Compound	Space group	System	Theory	Remark	Calculated band gap [eV]	measured
Ta4Ga2N	Pbam	-	DFT (PBEsol)	-	0.00	-
(100)-oriented SrCrNiP2 surface	I-4m2	15.2-Å-thick slab	r2SCAN meta-GGA	-	0.00	-
Sn2BiSbS5	Cm	-	r2SCAN meta-GGA	doubtful: the gap is so narrow that the bands may be crossed or inverted	0.11	-
ZnSnO3	R-3c	-	HSE06 hybrid DFT	-	3.15	ZnSnO3 (phase not stated): band gap = 3.5 eV (1e+20 carriers per cm³)
Li2TeI6	R-3	-	HSE06+D3	-	2.71	-
(100)-oriented TiCu2 surface	Cmcm	11.8-Å-thick slab	HSE06 hybrid DFT	-	0.00	-
(10-11)-oriented ZrTa2Ir2Ga2 surface	R-3m	3.7-Å-thick slab	DFT (PBEsol)	-	0.00	-
Rh2PtAl4	C2/m	-	DFT (PBEsol)	-	0.00	-
TiV2C2	-	(11-20) film, about 7 Å thick (on the ordered crystal's own axes), with Zr for the outermost Ti	DFT (PBEsol)	-	0.00	-
MnCrPt6	P4/mmm	-	HSE12s	-	0.00	-
V2Pt3S3Se7	Cm	2D form, number of layers: 2	r2SCAN+D3(BJ)-ATM	-	0.28	-
(100)-oriented Ni2SnSb surface	Pmmn	11.9-Å-thick slab	HISS+SOC	-	0.00	-
BaCa4Zn	P4/mmm	(110) surface, 5.4 Å film	DFT-LDA	-	0.00	-
(001)-oriented ZrB12 surface	Fm-3m	3.7-Å-thick slab	HSE06 hybrid DFT	-	0.00	bulk ZrB12 (Fm-3m): band gap = 0 eV (a metal, no gap)
MoPt4	I4/m	-	r2SCAN meta-GGA	-	0.00	-
BaPbAl4O8	Pm	-	DFT-LDA	-	4.06	-
AuGeTe4	-	thin film exposing the (100) face, slab thickness of about 10 Å, indexed in the ordered cell, Te atoms nearest the surface replaced with S	rMS-RPBEl	-	0.00	-
(110)-oriented Zr5TaZn4 surface	P4/mmm	9.4-Å-thick slab	HSE06 hybrid DFT	-	0.00	-
(11-20)-oriented La2PtAl surface	R3m	9.1-Å-thick slab	HSE06 hybrid DFT	-	0.00	-
(100)-oriented Mg5Sb surface	Cmmm	8.9-Å-thick slab	HSE06 hybrid DFT	-	0.00	-
PdAu2Sn6	-	thin film exposing the (100) face, roughly 10 angstroms thick, using the ordered phase's crystallographic axes	r2SCAN meta-GGA	-	0.00	-
RhTeBr	P3m1	2D form, layer count 1	evGW0@PBEsol	-	2.74	-
(11-20)-oriented Mn2ZnC surface	R-3m	5.6-Å-thick slab	HSE06 hybrid DFT	-	0.00	-
CoNiCu	P4/nmm	(100) surface, 6.2 Å film	HSE06 hybrid DFT	-	0.00	-